compound, space group, measured, functional, remark, total magnetic moment per atom [Bohr magnetons per atom]
monoclinic BaIrO3, C2/m, "net moment 0.006 μB/atom (a weak ferromagnet's, saturated only at 20 T, at 5 K)", r²SCAN, the magnetic order is undecided, 0.00
Na3InO3, Pnma, -, r²SCAN, -, 0.00